Computed values

Formula & Symmetry & System & Functional & Result & measured \\
\hline
trigonal Zr2Tl2N & P-3m1 & - & DFT-r2SCAN & density 10.40 g/cm³; cohesive energy 4.81 eV/atom; states at Fermi level 0.593 per eV per atom & - \\
B6AsN4 & P-3 & - & DFT-r2SCAN & volume 10.3 Å³ per atom & - \\
AlGeLiO$_{4}$ & P4$_{1}$22, no. 91 & - & r2SCANh & volume 9.2 Å³ per atom & AlGeLiO4 (R-3): volume = 11.98 Å³/atom (diffraction) \\
gadolinite-(Y) (Be$_{2}$FeO$_{10}$Si$_{2}$Y$_{2}$) & - & - & DFT-HSE06 & calculated least direct gap 4.07 eV; density 4.40 g/cm³; energy above competing phases -23 meV/atom & density = 4.4 g/cm³ (gadolinite, monoclinic, natural mineral) \\
AsCs$_{5}$F$_{2}$S$_{4}$ & Amm2, no. 38 & - & HSEsol & calculated least direct gap 3.21 eV; calculated band gap with spin-orbit coupling 3.21 eV; density 3.56 g/cm³; energy above competing phases 57 meV/atom & - \\
Br$_{6}$Mg$_{2}$Ru & P$\bar{3}$1m, no. 162 & - & DFT-r2SCAN & net magnetic moment 0.00 μB per atom & - \\
GdHf$_{3}$O$_{24}$PTi$_{7}$ & P1, no. 1 & - & DFT-r2SCAN & volume 11.3 Å³ per atom & - \\
AlInP$_{2}$ & Pmc2$_{1}$, no. 26 & - & HSE06 with spin-orbit coupling where it matters, at 300 K & density-of-states mass of the holes in HSE06 0.67 mₑ & - \\
TiW3 & Fm-3m & (221) surface & DFT-r2SCAN & surface energy 3.29 J/m² & - \\
Li2AgAsS4 & I-4 & - & DFT-HSE06 & calculated band gap 2.64 eV & - \\
CuHg$_{7}$Ta$_{24}$Ti$_{8}$ & P4mm, no. 99 & - & DFT-r2SCAN & density 14.28 g/cm³; energy above competing phases 32 meV/atom; cohesive energy 5.91 eV/atom; states at Fermi level 0.93 per eV per atom & - \\
BBa$_{3}$C$_{25}$F$_{5}$La & P3, no. 143 & - & DFT-r2SCAN & shear modulus 66 GPa; Young's modulus 167 GPa & - \\